Calculated properties

- CeOPPt in P4/nmm, under an applied pressure of 16 GPa: SCAN+rVV10 atomic volume 14 Å^3/atom
- SeTi in Pnma: GGA-PBEsol atomic volume 17 Å^3/atom [lab value: volume 17.56 Å³/atom (diffraction)]
- PuSn in Fm-3m: r²SCAN (remark: not the ground state) atomic volume 32 Å^3/atom
- Al<sub>5</sub>Ru in P4/mmm: r²SCAN atomic volume 15 Å^3/atom
- PtTaTe<sub>4</sub> in P2/m: rev-vdW-DF2 atomic volume 27 Å^3/atom
- KNaNb<sub>2</sub>O<sub>6</sub> in Cm: MACE-MPA-0 (machine-learned potential) (remark: doubtful) atomic volume 14 Å^3/atom
- Ba<sub>2</sub>CuPt in R3m, (0001) biaxial strain, ε = -2.25%: GGA-PBEsol atomic volume 34 Å^3/atom
- CuNi<sub>2</sub>Sn<sub>4</sub> in R-3m: r2SCAN+rVV10 atomic volume 18 Å^3/atom